Compound; Space group; Functional; Energy of formation [eV/atom]; expt.
wittichenite (BiCu3S3); -; DFT (r2SCAN); -0.29; formation enthalpy -209.9 kJ/mol (298 K, EMF)
TaV2 Laves phase; Fd-3m, no. 227; PBE+D3; -0.10; -
Ta2AlC MAX phase; P63/mmc; revPBE+D3; -0.56; -
rhombohedral CdCl2; R-3m, no. 166; vdW-DF-cx; -1.23; formation enthalpy -92.149 kcal/mol (298 K)
FeB-type SiTi; -; DFT (PBE); -0.77; formation enthalpy -0.824 eV/atom
CoTa2O6; P42/mnm; DFT (PBEsol); -2.40; -
tetragonal AuCsI3 perovskite; I4/mmm, no. 139; LAK; -0.84; -
orthorhombic GePt; -; revTPSS; -0.49; formation enthalpy -91 kJ/mol (by direct synthesis calorimetry)